First-principles data

[DFT-HSE06] trigonal ordered InP₀.₇₅As₀.₂₅ in P3m1, #156, Ge substitutional on In (site 4 of 8), 1 in 24: calculated maximum bandgap in the neighbourhood of the Fermi energy = 0.447 eV, calculated highest occupied to lowest unoccupied eigenvalue gap = 0.000 eV
[mBJ] tetragonal ordered In₀.₇₅Al₀.₂₅P in I4̄2m, #121, Pb substitutional on In (site 1 of 2), 1 in 12: calculated maximum bandgap in the neighbourhood of the Fermi energy = 1.063 eV, calculated highest occupied to lowest unoccupied eigenvalue gap = 0.000 eV; vs measured: In0.75Al0.25P (alloy, P63mc): band gap = 2.05 eV (nanostructure, 300 K, cathodoluminescence)
[SOGGA11] monoclinic Rb₂CN₂ in C2/m, #12: calculated maximum bandgap in the neighbourhood of the Fermi energy = 4.650 eV, calculated highest occupied to lowest unoccupied eigenvalue gap = 4.650 eV
[DFT-HSE06] orthorhombic ordered W₀.₂₅Mo₀.₇₅SSe in Pmm2, #25, P substitutional on Se (next to 3 Mo), 1 in 8: calculated maximum bandgap in the neighbourhood of the Fermi energy = 0.749 eV, calculated highest occupied to lowest unoccupied eigenvalue gap = 0.000 eV
[DFT-HSE06] PbCdSeTe in R3m: calculated maximum bandgap in the neighbourhood of the Fermi energy = 1.963 eV, calculated highest occupied to lowest unoccupied eigenvalue gap = 1.963 eV
[DFT-HSE06] monoclinic CaV₂O₆ in C2/m, #12, Te substitutional on vanadium, 16.7% Te: calculated maximum bandgap in the neighbourhood of the Fermi energy = 2.654 eV, calculated highest occupied to lowest unoccupied eigenvalue gap = 1.159 eV, net magnetic moment of the simulation cell (spin only) = 1 μB, largest single-site spin moment (m_max) = 0.210 μB
[DFT-HSE06] orthorhombic BaCaZnP₂ in Cmc2₁, #36, Lu substitutional on Ca, 1 in 12: calculated maximum bandgap in the neighbourhood of the Fermi energy = 1.100 eV, calculated highest occupied to lowest unoccupied eigenvalue gap = 0.000 eV
[TASK] monoclinic Ti₃SnO₈ in P2, #3, As substitutional on O (site 2 of 4), 1 in 16: calculated maximum bandgap in the neighbourhood of the Fermi energy = 1.405 eV, calculated highest occupied to lowest unoccupied eigenvalue gap = 0.000 eV
[DD-r2SCANH] monoclinic Cd₅ZnS₃Te₃ in Cm, #8, neutral S on the Te site (site 3 of 3), 36-atom cell: calculated maximum bandgap in the neighbourhood of the Fermi energy = 1.905 eV, calculated highest occupied to lowest unoccupied eigenvalue gap = 1.905 eV
[r2SCAN+rVV10] orthorhombic Ga₅As₃Se₃ in Pmm2, #25: calculated maximum bandgap in the neighbourhood of the Fermi energy = 0.946 eV, calculated highest occupied to lowest unoccupied eigenvalue gap = 0.946 eV; vs measured: Ga2.5As1.5Se1.5 (alloy, sphalerite, F-43m): band gap = 1.6 eV (conductivity and Hall vs temperature)
[DFT-HSE06] 3R-ScCuO₂: calculated maximum bandgap in the neighbourhood of the Fermi energy = 3.603 eV, calculated highest occupied to lowest unoccupied eigenvalue gap = 3.603 eV; vs measured: optical gap = 3.88 eV (3-layer polytype, powder, UV-vis absorption spectra)
[WC] tetragonal zircon BiVO4 in I41/amd, Ag substituting for Bi, 1 in 8: calculated maximum bandgap in the neighbourhood of the Fermi energy = 2.315 eV, calculated highest occupied to lowest unoccupied eigenvalue gap = 0.185 eV
[DD-r2SCANH] tetragonal RaHN in I4mm, #107, C substitutional on N, 1 in 8 (remark: doubtful): calculated maximum bandgap in the neighbourhood of the Fermi energy = 1.126 eV
[mTASK] monoclinic Al₂Te₃ in Cc, #9, Pb substitutional on Al (site 2 of 2), 1 in 24: calculated maximum bandgap in the neighbourhood of the Fermi energy = 2.222 eV, calculated highest occupied to lowest unoccupied eigenvalue gap = 0.000 eV; vs measured: undoped Al2Te3 (phase not stated): band gap = 2.4 eV
[r2SCAN+SOC] monoclinic Cd₂HgS₃ in Cm, #8: calculated maximum bandgap in the neighbourhood of the Fermi energy = 0.961 eV, calculated highest occupied to lowest unoccupied eigenvalue gap = 0.961 eV
[DSH] monoclinic ordered Mg₀.₂₅Zn₀.₇₅S₀.₈₇₅Se₀.₁₂₅ in Pm, #6, P substitutional on S (site 1 of 7), 1 in 14 (remark: doubtful): calculated maximum bandgap in the neighbourhood of the Fermi energy = 1.748 eV, net magnetic moment of the simulation cell (spin only) = 1 μB, largest single-site spin moment (m_max) = 0.399 μB
[DFT-r2SCAN] monoclinic Pb₂CoWO₆ in C2/m, #12, Fe substitutional on Co, 1 in 4 (remark: not the ground state): calculated maximum bandgap in the neighbourhood of the Fermi energy = 0.771 eV, calculated highest occupied to lowest unoccupied eigenvalue gap = 0.000 eV
[vdW-DF-cx] trigonal TiSnS₄ in P3m1, #156, neutral S on the Sn site (site 2 of 2), 36-atom cell: calculated maximum bandgap in the neighbourhood of the Fermi energy = 0.419 eV, calculated highest occupied to lowest unoccupied eigenvalue gap = 0.419 eV
[rMS-RPBEl] chalcopyrite CuBS₂: calculated maximum bandgap in the neighbourhood of the Fermi energy = 1.896 eV, calculated highest occupied to lowest unoccupied eigenvalue gap = 1.896 eV; vs measured: band gap = 3.61 eV (powder, UV-Vis diffuse reflectance)
[DFT-r2SCAN] rhombohedral ordered Cs₁.₅Na₁.₅As in R3̄m, #166, Mg substitutional on Na, 1 in 12: calculated maximum bandgap in the neighbourhood of the Fermi energy = 0.490 eV, calculated highest occupied to lowest unoccupied eigenvalue gap = 0.000 eV
[DFT-HSE06] rhombohedral Ga₃Al₄P₄As₃ in R3m, #160, neutral As on the Ga site (site 1 of 3), 42-atom cell: calculated maximum bandgap in the neighbourhood of the Fermi energy = 0.729 eV, calculated highest occupied to lowest unoccupied eigenvalue gap = 0.729 eV
[r2SCANh] ZrSSe in P63mc, neutral O interstitial, 24-atom cell: calculated maximum bandgap in the neighbourhood of the Fermi energy = 1.532 eV, calculated highest occupied to lowest unoccupied eigenvalue gap = 1.532 eV; vs measured: undoped ZrSSe (alloy, P-3m1): band gap = 1.32 eV (optical absorption)
[DFT-PBEsol] rhombohedral La₂TeH₄ in R3̄m, #166: calculated maximum bandgap in the neighbourhood of the Fermi energy = 1.778 eV, calculated highest occupied to lowest unoccupied eigenvalue gap = 1.778 eV
[DFT-r2SCAN] monoclinic CsAuZnSe₂ in C2/m, #12, neutral Cs monovacancy, 30-atom cell: calculated maximum bandgap in the neighbourhood of the Fermi energy = 2.330 eV, calculated highest occupied to lowest unoccupied eigenvalue gap = 0.000 eV
[DFT-HSE06] orthorhombic BaCaCdSb₂ in Cmc2₁, #36, Ag substitutional on Cd, 1 in 6 (remark: doubtful: the k-mesh, or the interpolation on it, may be too coarse): calculated maximum bandgap in the neighbourhood of the Fermi energy = 0.664 eV
[DD-PBE0] MgMoN2 in P63/mmc: calculated maximum bandgap in the neighbourhood of the Fermi energy = 1.153 eV, calculated highest occupied to lowest unoccupied eigenvalue gap = 1.153 eV
[DFT-PBEsol] monoclinic ordered Cs₀.₅Rb₀.₅TlI₂ in P2/m, #10, neutral Rb monovacancy, 32-atom cell: calculated maximum bandgap in the neighbourhood of the Fermi energy = 2.775 eV, calculated highest occupied to lowest unoccupied eigenvalue gap = 0.000 eV
[OFR2] rhombohedral Al₄C₃, Br substitutional on C (5-fold site), 1 in 27: calculated maximum bandgap in the neighbourhood of the Fermi energy = 1.485 eV, calculated highest occupied to lowest unoccupied eigenvalue gap = 0.000 eV; vs measured: undoped Al4C3 (R-3m): band gap = 2.3 eV (single crystal, optical absorption)
[HISS] NiWO4 in P2/c (remark: not the ground state): calculated maximum bandgap in the neighbourhood of the Fermi energy = 4.513 eV, calculated highest occupied to lowest unoccupied eigenvalue gap = 4.513 eV, largest single-site spin moment (m_max) = 1.782 μB; vs measured: band gap = 3.0 eV (monoclinic wolframite, powder, 300 K, optical absorption), ordered moment = 2.25 μB (single crystal, for Ni, single-crystal neutron diffraction)
[DFT-HSE06] monoclinic Mg₂MnSe₃ in Cm, #8 (remark: not the ground state): calculated maximum bandgap in the neighbourhood of the Fermi energy = 2.831 eV, calculated highest occupied to lowest unoccupied eigenvalue gap = 2.831 eV, largest single-site spin moment (m_max) = 4.499 μB
[DFT-HSE06] BaRhSbO6 in P312, Pd substituting for Rh, 1 in 6: calculated maximum bandgap in the neighbourhood of the Fermi energy = 0.836 eV, calculated highest occupied to lowest unoccupied eigenvalue gap = 0.000 eV, net magnetic moment of the simulation cell (spin only) = 11 μB, largest single-site spin moment (m_max) = 1.157 μB
[DFT-PBEsol] monoclinic NaGeSbO₅ in C2/c, #15, Al substitutional on Ge, 1 in 6: calculated maximum bandgap in the neighbourhood of the Fermi energy = 2.263 eV, calculated highest occupied to lowest unoccupied eigenvalue gap = 0.000 eV